Simulation summary

At the r2SCAN level, TiMoN$_2$ [P6$_3$/mmc] (non-spin-polarized) shows a shear modulus of 198 GPa and a Young's modulus of 494 GPa. At the r2SCAN level, CdS$_2$O$_7$ [C2] shows a shear modulus of 19 GPa and a Young's modulus of 51 GPa. According to r2SCAN+rVV10, (Se$_7$S)(SCl$_2$)(SeCl$_2$) [P1] has a density of 3.57 g/cm³ and a cohesive energy of 2.46 eV/atom. At the HSE06 level, Bi2MoO6 [I-42m] shows a theoretical least direct gap of 3.93 eV. According to r2SCAN+U, K$_2$MnF$_6$ [Fm$\bar{3}$m] has a spin polarisation of a current along its best direction of 0.0 %, a largest altermagnetic splitting of 0.00 eV and a mean altermagnetic splitting of 0.000 eV. Measurements on LaTiO3 (phase not stated) find a band gap of 0.2 eV (Mott insulating phase, approximate). At the PBEsol+DMFT at 600 K, paramagnetic level, cubic LaTiO$_3$ (double counting: following, kelvin: 600) shows a paramagnet's gap by DMFT of 0.0 eV, a mass enhancement by DMFT of 1.4, an electronic heat capacity coefficient γ by DMFT, per formula unit of 7.1 mJ/(mol K²), a paramagnet's largest lasting local moment along one axis by DMFT of 0.2 μB and a largest instantaneous local moment along one axis by DMFT of 1.31 μB. At the r2SCAN+rVV10 level, LiBeN [Pnma] shows a bulk modulus of 105 GPa. According to r2SCAN+rVV10, CrOBr [Pmmn] (remark: the magnetic order is undecided) has a largest atomic moment of 2.44 μB, a magnetisation of 0.67 T and a lead of parallel spins over the best other order of 0.2 meV per magnetic atom. At the r2SCAN+rVV10 level, Co$_2$O$_2$(SO$_4$)·3H$_2$O [P$\bar{1}$] shows a density of 3.25 g/cm³, an energy above competing phases of 38 meV/atom and a cohesive energy of 4.14 eV/atom. At the r2SCAN+rVV10 level, Tl$_2$HgTiTe$_4$ [I$\bar{4}$2m] shows a density of 7.64 g/cm³, an energy above competing phases of 31 meV/atom and a cohesive energy of 3.00 eV/atom. At the r2SCAN level, Pt$_5$CdAs [P4/mmm] shows a density of 16.86 g/cm³, an energy above competing phases of -28 meV/atom, a cohesive energy of 4.92 eV/atom and a states at Fermi level of 0.41 per eV per atom. Measurements on KVF3 (Pm-3m) find a volume of 14.10 Å³/atom (diffraction). According to r2SCAN, perovskite KVF$_3$ [Pm$\bar{3}$m] has a volume of 14.1 Å³/atom. At the r2SCAN level, Zr$_2$InC MAX phase [P6$_3$/mmc] shows a shear modulus of 89 GPa and a Young's modulus of 216 GPa. According to r2SCAN, BaCaCoN$_2$ [C2/m] has a formation energy of -0.66 eV/atom. As measured, MnO (manganosite, Fm-3m) has a formation enthalpy of -92 kcal/mol, or -1.99 eV/atom (298 K). According to r2SCAN+U, MnO [Iba2] has a formation energy of -1.91 eV/atom. According to r2SCAN, anti-ReO3-type Na$_3$N has a density of 1.32 g/cm³, an energy above competing phases of 248 meV/atom, a cohesive energy of 1.81 eV/atom and a states at Fermi level of 0.11 per eV per atom. At the r2SCAN level, U$_2$B$_2$N [P$\bar{6}$m2] shows a density of 13.72 g/cm³, an energy above competing phases of 178 meV/atom, a cohesive energy of 6.41 eV/atom and a states at Fermi level of 0.65 per eV per atom. At the PBEsol, quasi-harmonic to first order level, LaTiSbO6 [P312] shows a mean linear thermal expansion at 300 K by PBEsol of 6.2 10⁻⁶/K, a mean linear thermal expansion from 300 to 1000 K by PBEsol of 7.4 10⁻⁶/K and a mean Grüneisen parameter at 300 K by PBEsol of 1.05. When Fe3Si (Fm-3m) is measured, the formation enthalpy is -93.8 kJ/mol, or -0.243 eV/atom (298 K). According to r2SCAN, Fe$_3$Si [Pm$\bar{3}$m] has a formation energy of -0.20 eV/atom. At the r2SCAN+U level, Cs$_2$NaMnBr$_6$ [C2/m] shows a formation energy of -1.58 eV/atom. At the HSE06 level, CsTaB$_2$O$_6$ [Cm] shows a theoretical band gap of 4.88 eV. At the LAK level, Cs4Ba3Mg10P10 [R-3m] shows a theoretical band gap of 0.46 eV. At the r2SCAN+rVV10 level, Na$_2$Ti$_2$TeO$_8$ [C2/m] shows a shear modulus of 21 GPa and a Young's modulus of 58 GPa. According to r2SCAN, GeSiP2 [R3m] has a density of 3.05 g/cm³ and an energy above competing phases of 29 meV/atom. According to r2SCAN, FrRbHfF$_6$ [P6$_3$mc] has a magnetic moment of 0.00 μB/atom. At the PBE level, RbLiTe [P4/nmm] shows a density of 3.69 g/cm³, an energy above competing phases of -40 meV/atom and a cohesive energy of 2.67 eV/atom. At the r2SCAN level, ScPd$_2$Cd [Fm$\bar{3}$m] shows a formation energy of -0.75 eV/atom. At the HSE06 level, KSrGdWO$_6$ [F$\bar{4}$3m] shows a theoretical least direct gap of 3.94 eV. At the r2SCAN+U level, Mn$_4$Al$_5$Cr$_3$O$_{16}$ [Pm] shows a largest atomic moment of 4.14 μB, a magnetisation of 0.28 T and a lead of parallel spins over the best other order of -37 meV per magnetic atom. According to DD-r2SCANH with spin-orbit coupling, Sr3GeO5 [I4cm] has a theoretical band gap of 5.93 eV. At the r2SCAN level, hexagonal HfRuP shows a bulk modulus of 235 GPa. At the PBE level, CeRh$_3$Ga$_2$ [P6/mmm] shows a volume of 17.4 Å³/atom.